Calculated properties

crystal  space group  system  lab value  theory  remark  volume per atom [Å³/atom]
InAsS  P21/m  +2.4% uniaxial strain along [100]  -  DFT-LDA  -  21.0
CuMoO4-III  P-1  -4.5% biaxial strain in the (010) plane  unstrained CuMoO4 (P-1): volume = 11.13 Å³/atom (diffraction)  HSE  not the ground state  10.9
AgPt2Zn2Ga2  R-3m  -  -  GGA-PBEsol  -  15.6
LaAlSn  P-6m2  -  -  GGA-PBEsol  -  25.7
CuAuSn  I4/mmm  -  -  r²SCAN  -  18.1
Sr3CaMg2Se6  C2  -  -  GGA-PBEsol  -  25.9
Ga5N2As3  I-4m2  -  -  GGA-PBEsol  -  17.4
C2F4  P21/c  -  -  HSE06+D3  doubtful: two programs disagree under rVV10  12.9
kesterite-type Cu2ZnSnSe4  -  +0.5% biaxial strain in the (100) plane  unstrained Cu2ZnSnSe4 (I-42m): volume = 22.93 Å³/atom (diffraction)  PET-OMat-S (machine-learned potential)  -  24.0
NS  P21/c  at 6 GPa  -  rVV10  -  13.9
Al4GaNPAs3  Cm  -  -  LC-ωPBE  -  18.8
Au2ZnSnS3Se  P1  -  -  r²SCAN  -  23.9
Y2Sc2AlN5  R3m  -  -  CAM-B3LYP+SOC  -  12.0
In2Al2P3As  Cmm2  -  -  r²SCAN  -  23.6
AgCuHgSnTe4  I-4  at 2 GPa  -  GGA-PBEsol  -  29.9
SnSi2  P3m1  +3.6% biaxial strain in the (0001) plane  -  SevenNet-0 (machine-learned potential)  -  25.9
CdFe2SiP  I4mm  -  -  GGA-PBEsol  -  13.3
GaAlN2  P3m1  +2.4% biaxial strain in the (10-10) plane  -  GGA-PBEsol  -  11.3
IrN2  P21/c  +2.4% biaxial strain in the (010) plane  -  CHGNet 0.3.0 (machine-learned potential)  doubtful  9.6
K2SnSe3  P-1  -  -  PET-OMAD-S (machine-learned potential)  -  32.7
Cd6S5Se  P31m  -  -  Stillinger-Weber (force field)  -  25.3
Ba2Sr2Cu  P4/mmm  -  -  AM05  -  44.4
Al2SiS  I-42d  -  -  GGA-PBEsol  -  21.5
Zr2InC  R3m  -  -  PET-MAD-S 1.6 (machine-learned potential)  -  18.5
BaPt2As  I-42d  -  -  LAK  -  28.8
CoAl7  Fm-3m  -  -  DFT-LDA  -  14.4
WPd3  I4/mmm  at 2.5 GPa  -  PET-OMat-S (machine-learned potential)  -  14.9
MgCdZn2O4  I-42m  -  -  GGA-PBEsol  -  12.7
CsK2BiF6  R3  at 6 GPa  -  HSE  -  18.2
FeAsO4  I41md  -  FeAsO4 (P21/c): volume = 12.36 Å³/atom (diffraction)  HISS  doubtful: the run may have ended in a false, metastable or unconverged electronic or spin state  8.8
BaCu2O2  I41/amd  -  volume = 16.48 Å³/atom (diffraction)  rigid-ion Morse (force field)  doubtful: it relaxed to a cell whose proportions differ from the given one's by over 8%  16.1
ZrNiGe  Pnma  -  -  r²SCAN  -  15.5